Calculated properties

Within r²SCAN, ZnMg5O6 (space group #123) (+1% (001) biaxial strain) is found to have a lattice parameter a of 3.007 Å, a lattice parameter c of 12.54 Å, a mass per unit volume of 4.141 g cm⁻³, an average nearest-neighbour interatomic distance of 2.085 Å, a min. Zn–1NN distance of 2.120 Å and a longest center-to-vertex distance in the Zn coordination polyhedron of 2.127 Å. CdLiRbSe2 (space group #119) was studied in r²SCAN, where its lattice parameter a equals 4.341 Å, its lattice parameter c equals 14.40 Å, its mass per unit volume equals 4.441 g cm⁻³, its average nearest-neighbour interatomic distance equals 2.869 Å and its mean bond length at the Se site for 4-fold coordination equals 2.663 Å. Within r²SCAN, Zn2CdS3 (space group #119) (+1.5% (001) biaxial strain) is found to have a lattice parameter a of 3.960 Å, a lattice parameter c of 16.52 Å, a mass per unit volume of 4.350 g cm⁻³, an average nearest-neighbour interatomic distance of 2.384 Å, a min. Cd–1NN distance of 2.530 Å and a longest center-to-vertex distance in the Cd coordination polyhedron of 2.530 Å. herzenbergite (tin(II) sulfide) (uniaxial strain ε = -2.25% along [010]) was studied in HSE, where its lattice parameter a equals 11.40 Å, its b equals 3.876 Å, its lattice parameter c equals 4.591 Å, its mass per unit volume equals 4.937 g cm⁻³, its average nearest-neighbour interatomic distance equals 2.624 Å and its min. S–1NN distance equals 2.624 Å. In experiments on SnS (Pnma), a = 11.188, b = 3.977, c = 4.318 Å (295 K, powder XRD, on the paper's own axes). In experiments on unstrained SnS (Pnma), the density is 5.08 g/cm³ (288 to 298 K). Within r²SCAN, LT-zirconium(IV) molybdate is found to have a lattice parameter a of 5.908 Å, a b of 7.341 Å, a lattice parameter c of 9.195 Å, a mass per unit volume of 3.424 g cm⁻³, an average nearest-neighbour interatomic distance of 1.782 Å and a min. Mo–1NN distance of 1.691 Å. In the lab, it shows a = 5.88, b = 7.316, c = 9.139 Å (295 K, time-of-flight neutron powder diffraction, on the paper's own axes). In the lab, ZrMo2O8 (phase not stated) shows a density of 3.9 g/cm³. GaIn2AsSb2 (space group #8) was studied in r²SCAN, where its lattice parameter a equals 6.428 Å, its b equals 5.646 Å, its lattice parameter c equals 8.383 Å, its mass per unit volume equals 6.924 g cm⁻³, its average nearest-neighbour interatomic distance equals 2.807 Å and its conventional unit cell angle β equals 103.1 °. AlAuS2 (space group #13) was studied in HSE, where its lattice parameter a equals 6.956 Å, its b equals 3.549 Å, its lattice parameter c equals 6.151 Å, its mass per unit volume equals 6.354 g cm⁻³, its average nearest-neighbour interatomic distance equals 2.346 Å and its conventional unit cell angle β equals 97.46 °. Zn2CdMgO4 (space group #119) (+3% (001) biaxial strain) was studied in r²SCAN, where its lattice parameter a equals 4.570 Å, its lattice parameter c equals 8.444 Å, its mass per unit volume equals 6.243 g cm⁻³, its average nearest-neighbour interatomic distance equals 2.075 Å, its min. Cd–1NN distance equals 2.252 Å and its longest center-to-vertex distance in the Cd coordination polyhedron equals 2.285 Å. Within r²SCAN, ZnMg3Te4 (space group #215) is found to have a lattice parameter a of 6.380 Å, a mass per unit volume of 4.149 g cm⁻³ and an average nearest-neighbour interatomic distance of 2.720 Å. Zr2Si2TeSe (space group #99) was studied in r²SCAN, where its lattice parameter a equals 3.631 Å, its lattice parameter c equals 9.512 Å, its mass per unit volume equals 5.895 g cm⁻³, its average nearest-neighbour interatomic distance equals 2.734 Å, its min. Zr–1NN distance equals 2.771 Å and its longest center-to-vertex distance in the Zr coordination polyhedron equals 2.927 Å. Within r2SCAN+D3(BJ), 3R-molybdenum(IV) selenide is found to have a lattice parameter a of 3.305 Å, a lattice parameter c of 19.45 Å, a mass per unit volume of 6.871 g cm⁻³, an average nearest-neighbour interatomic distance of 2.526 Å, a min. Se–1NN distance of 2.526 Å and a longest center-to-vertex distance in the Se coordination polyhedron of 2.527 Å. When it is measured, a = 3.292, c = 19.392 Å (3-layer polytype, powder). When MoSe2 (hexagonal, P63/mmc) is measured, the density is 6.9806 g/cm³ (single crystal). Within r²SCAN, ZnAuCsSe2 (space group #67) is found to have a lattice parameter a of 6.335 Å, a b of 13.82 Å, a lattice parameter c of 6.690 Å, a mass per unit volume of 6.274 g cm⁻³, an average nearest-neighbour interatomic distance of 2.716 Å and a min. Cs–1NN distance of 3.754 Å. Within r²SCAN, pyrochlore Sc2Si2O7 (space group Fd-3m) (-3% biaxial strain in the (111) plane) is found to have a lattice parameter a of 9.183 Å, a mass per unit volume of 4.437 g cm⁻³, an average nearest-neighbour interatomic distance of 1.810 Å, a min. O–1NN distance of 1.727 Å, a longest center-to-vertex distance in the O coordination polyhedron of 2.010 Å and a relative change in the (111) interplanar spacing of 2.551 %. When unstrained Sc2Si2O7 (Fd-3m) is measured, a = 9.287 Å (powder, X-ray diffraction). When unstrained Sc2Si2O7 (pyrochlore, Fd-3m) is measured, the density is 4.28 g/cm³. SbNS2Cl6 (space group #71) (pressurized to 0.5 GPa) was studied in HSE06+D3, where its lattice parameter a equals 7.063 Å, its b equals 7.930 Å, its lattice parameter c equals 9.307 Å, its mass per unit volume equals 2.629 g cm⁻³, its average nearest-neighbour interatomic distance equals 2.104 Å and its min. S–1NN distance equals 1.474 Å. When SbNS2Cl6 (Immm) is measured, a = 7.07, b = 7.976, c = 9.299 Å (diffraction, on the paper's own axes). Within r²SCAN, In2AlN3 (space group P-3m1) (-2.4% biaxial strain in the (0001) plane) is found to have a lattice parameter a of 3.075 Å, a lattice parameter c of 7.889 Å, a mass per unit volume of 7.678 g cm⁻³, an average nearest-neighbour interatomic distance of 2.175 Å, a min. In–1NN distance of 2.259 Å and a longest center-to-vertex distance in the In coordination polyhedron of 2.288 Å. Within r²SCAN, ZnCd2Se3 (space group #44) is found to have a lattice parameter a of 4.203 Å, a b of 12.67 Å, a lattice parameter c of 6.004 Å, a mass per unit volume of 5.475 g cm⁻³, an average nearest-neighbour interatomic distance of 2.522 Å and a mean bond length at the Cd site for 4-fold coordination of 2.649 Å. Within HSE06+D3, copper(I) dicyanamide (CuC2N3) (space group #63) is found to have a lattice parameter a of 3.577 Å, a b of 6.214 Å, a lattice parameter c of 15.64 Å, a mass per unit volume of 2.476 g cm⁻³ and an average nearest-neighbour interatomic distance of 1.290 Å. Measurements on it find a = 3.563, b = 6.111, c = 15.259 Å (293 K, powder X-ray diffraction, on the paper's own axes). ZnCd4S4Se (space group #160) (+3.6% (0001) biaxial strain) was studied in r²SCAN, where its lattice parameter a equals 4.271 Å, its lattice parameter c equals 49.14 Å, its mass per unit volume equals 4.634 g cm⁻³, its average nearest-neighbour interatomic distance equals 2.512 Å, its min. Zn–1NN distance equals 2.334 Å and its longest center-to-vertex distance in the Zn coordination polyhedron equals 2.560 Å. Al2GaN3 (space group #186) (-0.5% (0001) biaxial strain) was studied in r²SCAN, where its lattice parameter a equals 3.116 Å, its lattice parameter c equals 15.21 Å, its mass per unit volume equals 4.303 g cm⁻³, its average nearest-neighbour interatomic distance equals 1.897 Å, its min. Al–1NN distance equals 1.891 Å and its longest center-to-vertex distance in the Al coordination polyhedron equals 1.894 Å. Within r²SCAN, KTlSeS (space group Ima2) (+0.75% uniaxial strain along [010]) is found to have a lattice parameter a of 7.022 Å, a b of 8.060 Å, a lattice parameter c of 7.972 Å, a mass per unit volume of 5.218 g cm⁻³, an average nearest-neighbour interatomic distance of 2.817 Å and a min. Tl–1NN distance of 2.584 Å. Y6Sb3Te2Se (space group C2/m) was studied in r²SCAN, where its lattice parameter a equals 13.68 Å, its b equals 6.118 Å, its lattice parameter c equals 8.663 Å, its mass per unit volume equals 5.947 g cm⁻³, its average nearest-neighbour interatomic distance equals 2.999 Å and its conventional unit cell angle β equals 108.3 °. Sn2Si7C (space group R3m) (-1.5% biaxial strain in the (0001) plane) was studied in r²SCAN, where its lattice parameter a equals 3.808 Å, its lattice parameter c equals 48.13 Å, its mass per unit volume equals 3.677 g cm⁻³, its average nearest-neighbour interatomic distance equals 2.258 Å, its min. Si–1NN distance equals 1.897 Å and its longest center-to-vertex distance in the Si coordination polyhedron equals 2.616 Å. MoNb5 (space group #65) was studied in r²SCAN, where its lattice parameter a equals 4.528 Å, its b equals 14.18 Å, its lattice parameter c equals 3.282 Å, its mass per unit volume equals 8.834 g cm⁻³ and its average nearest-neighbour interatomic distance equals 2.797 Å. Ba2YZrO6 (space group C2/m) was studied in r²SCAN, where its lattice parameter a equals 10.52 Å, its b equals 6.069 Å, its lattice parameter c equals 6.109 Å, its mass per unit volume equals 5.753 g cm⁻³, its average nearest-neighbour interatomic distance equals 2.238 Å and its conventional unit cell angle β equals 125.4 °. SbNbO4 (space group #36) (+1.6% (001) biaxial strain) was studied in HSE, where its lattice parameter a equals 3.976 Å, its b equals 14.94 Å, its lattice parameter c equals 5.733 Å, its mass per unit volume equals 5.436 g cm⁻³, its average nearest-neighbour interatomic distance equals 1.943 Å and its min. Sb–1NN distance equals 2.003 Å. In the lab, unstrained SbNbO4 (stibiocolumbite, Pna21) shows a density of 5.68 g/cm³. CuGePSe (space group R3m) was studied in r²SCAN, where its lattice parameter a equals 3.847 Å, its lattice parameter c equals 19.05 Å, its mass per unit volume equals 5.023 g cm⁻³ and its average nearest-neighbour interatomic distance equals 2.279 Å. Within r2SCAN+rVV10, ZnSnSe2 (space group #59) is found to have a lattice parameter a of 4.185 Å, a b of 4.186 Å, a lattice parameter c of 11.90 Å, a mass per unit volume of 5.447 g cm⁻³ and an average nearest-neighbour interatomic distance of 2.613 Å. Zn2BeHgS2Se2 (space group #3) was studied in HSE, where its lattice parameter a equals 5.481 Å, its b equals 5.568 Å, its lattice parameter c equals 5.571 Å, its mass per unit volume equals 5.494 g cm⁻³, its average nearest-neighbour interatomic distance equals 2.288 Å and its conventional unit cell angle β equals 90.63 °. Within r²SCAN, C54 TiGe2 (space group Fddd) is found to have a lattice parameter a of 5.045 Å, a b of 8.626 Å, a lattice parameter c of 8.732 Å, a mass per unit volume of 6.752 g cm⁻³ and an average nearest-neighbour interatomic distance of 2.616 Å. Experimentally, TiGe2 (Fddd) has a = 8.618, b = 5.037, c = 8.796 Å (powder XRD, on the paper's own axes) and a density of 6.69 g/cm³ (TiSi2 type, X-ray). PdPt3V2 (space group #25) was studied in r²SCAN, where its lattice parameter a equals 2.718 Å, its b equals 3.791 Å, its lattice parameter c equals 8.341 Å, its mass per unit volume equals 15.33 g cm⁻³, its average nearest-neighbour interatomic distance equals 2.681 Å and its mean bond length at the Pt site for 12-fold coordination equals 2.733 Å. Within HSE, SnPb3O6 (space group #148) (pressurized to 6 GPa) is found to have a lattice parameter a of 5.830 Å, a lattice parameter c of 13.93 Å, a mass per unit volume of 10.16 g cm⁻³, an average nearest-neighbour interatomic distance of 2.143 Å, a min. Pb–1NN distance of 2.135 Å and a longest center-to-vertex distance in the Pb coordination polyhedron of 2.686 Å. Within r²SCAN, In3Ru (space group #136) (uniaxial strain ε = +1.6% along [110]) is found to have a lattice parameter a of 7.073 Å, a lattice parameter c of 7.239 Å, a mass per unit volume of 8.172 g cm⁻³, an average nearest-neighbour interatomic distance of 2.678 Å, a min. In–1NN distance of 2.654 Å and a longest center-to-vertex distance in the In coordination polyhedron of 2.787 Å. In the lab, unstrained In3Ru (P42/mnm) shows a = 7.003, c = 7.247 Å (diffraction).